TiTe3 [#123], +2% (110) biaxial strain, out-of-plane dimension fixed by HSE06 hybrid DFT -> magnetic moment 0.44 μB/atom
TiFeCoGe [F-43m], on the lattice of CrFeCoGe by r2SCAN meta-GGA -> magnetic moment 0.25 μB/atom
Ca2MnCl6 [#148] by rev-vdW-DF2 -> magnetic moment 0.56 μB/atom
Sr2NiWO6 [#87] by PBEsol+U -> magnetic moment 0.20 μB/atom
Eu2H3Cl [#164], (0001) biaxial strain, ε = +1.6% by HISS -> magnetic moment 2.33 μB/atom
Fe3Co3Ni4 [P3m1] by DFT (PBEsol) -> magnetic moment 1.41 μB/atom [experiment: Fe3Co3Ni4 (alloy, Fm-3m): saturation moment per atom = 1.459 μB (saturation magnetisation from 60-300 K extrapolated to 0 K)]
BaRuSbO6 [#149] by HSE12s -> magnetic moment 0.33 μB/atom
MgInMnCl6 [#149] by vdW-DF2 -> magnetic moment 0.48 μB/atom